Computed values

At the DFT (PBEsol) level, YCuSi in P6̄2m shows a volume of 17.4 Å³/atom. Experimentally, YCuSi (P63/mmc) has a volume of 18.49 Å³/atom (diffraction).
At the MACE-MPA-0 (machine-learned potential) level, Mg2HfZr7Zn2 in I4mm (+2% uniaxial strain along [001]) shows a volume of 21.7 Å³/atom.